DFT results

r²SCAN gives a (1 0 0) slab of Ag1 S2 [Pa-3, No. 205] (remark: on (100), next to S) an activation barrier Ea for dissociative adsorption of O2(g) calculated with the r2SCAN functional of 1.17 eV.
r²SCAN gives a (1 1 0) slab of half-Heusler HfIrBi a work function φ of 4.03 eV.
r²SCAN+rVV10 gives a (2 1 0) slab of Bi1 Pt1 Tl1 [F-43m, No. 216] a surface energy γ of 0.68 J/m².
HSE predicts that Ag1 Ba1 Cu1 Ge1 S4 [I-4, No. 82] has a calculated bandgap energy of 1.95 eV.
r²SCAN+rVV10 gives InHf3S6 [P-31m] an atomic volume of 25.8 Å3/atom.
r²SCAN gives aluminum niobate [I4_1md, No. 109] a ΔEf of -3.03 eV/atom.
HSE gives Be4 Mg1 N4 Sr1 [P4cc, No. 103] a total magnetic moment per atom of 0.00 μ_B/atom.
HSE06, as a correction to r²SCAN predicts that a (1 0 1) slab of Cd1 Mn1 O7 Sn2 [Cmcm, No. 63] (remark: the crystal distorts in a learned potential) has an IP (HSE06) of 8.01 eV and an electron affinity (EA) from the HSE06 hybrid functional of 5.41 eV.
r²SCAN predicts that Ac1 Nb1 O4 [P2/c, No. 13] has a total magnetic moment per atom of 0.00 μ_B/atom.
r²SCAN+rVV10 predicts that In2 Pt1 Se2 Te2 [P-3m1, No. 164] has an atomic volume of 28.5 Å3/atom.
r²SCAN gives Nb7O8 [Cmmm] a ΔEf of -2.33 eV/atom.
r²SCAN+rVV10 predicts that As2 Ba2 Cd2 S1 [R-3m, No. 166] has a density of 5.62 g/cm³, a formation energy ΔEcp relative to the most competing phases of 2 meV atom⁻¹ and a cohesive energy of the solid of 3.60 eV/atom.
r²SCAN predicts that MnNi2Sn2 [P-3m1] has a shear modulus of elasticity of 54 GPa and an elastic modulus of 140 GPa.
GGA-PBEsol predicts that C1 Si3 V2 Zr3 [P6_3/mcm, No. 193] has a shear modulus of elasticity of 130 GPa and an elastic modulus of 316 GPa.
r²SCAN+U+rVV10 predicts that a (0 0 1) slab of ordered W0.5Mo0.5O3 [P2_1, No. 4] has a surface energy γ of 0.46 J/m².
r²SCAN gives Hf2 Lu1 N5 Zr1 [Cm, No. 8] a calculated direct gap Eg^dir of 2.64 eV.
r²SCAN gives Ag1 O32 Sc7 Y8 [Cm, No. 8] an atomic volume of 11.9 Å3/atom.
r²SCAN+rVV10 predicts that the (110) surface of zinc-blende CdTe [F-43m] has an electron affinity χ from a semilocal functional of 4.33 eV and an ionization energy (IE) calculated with a semilocal XC functional of 5.51 eV. Measurements on it find an ionisation energy of 5.78 eV ((110) face). Measurements on CdTe (zinc blende, F-43m) find an electron affinity of 4.28 eV (300 K).
r²SCAN+rVV10 gives Pt3 S4 Se4 Ta2 [Pbam, No. 55] a density of 8.54 g/cm³, a formation energy ΔEcp relative to the most competing phases of -17 meV atom⁻¹ and a cohesive energy of the solid of 5.28 eV/atom.
GGA-PBEsol gives a (10-11) slab of La1 Pd1 Pt2 [R-3m, No. 166] a work function φ of 3.24 eV.
r²SCANh gives SmY3Ti4O14 [R-3m] a ΔEf of -3.67 eV/atom.
r²SCAN+rVV10 predicts that Cu2 Te4 W1 [I-42m, No. 121] has a shear modulus of elasticity of 18 GPa and an elastic modulus of 44 GPa.
r²SCAN+rVV10 gives PtSbI [P42/mmc] an atomic volume of 29.6 Å3/atom.
HSE gives BiAl(BO3)2 [R-3] an atomic volume of 10.2 Å3/atom.